DFT results

In the lab, Ni2MnIn (Fm-3m) shows a saturation moment per atom of 1.11 μB (L21, spontaneous magnetisation at 4.2 or 5 K). At the PBE level, Ni2MnIn [Fm-3m] shows a magnetization M of 1.06 μ_B/atom.
Experimentally, EuB6 (Pm-3m) has a saturation moment per atom of 1 μB (cubic hexaboride). At the optB86b-vdW level, europium hexaboride (EuB₆) [Pm-3m, cubic] shows a magnetization M of 0.97 μ_B/atom.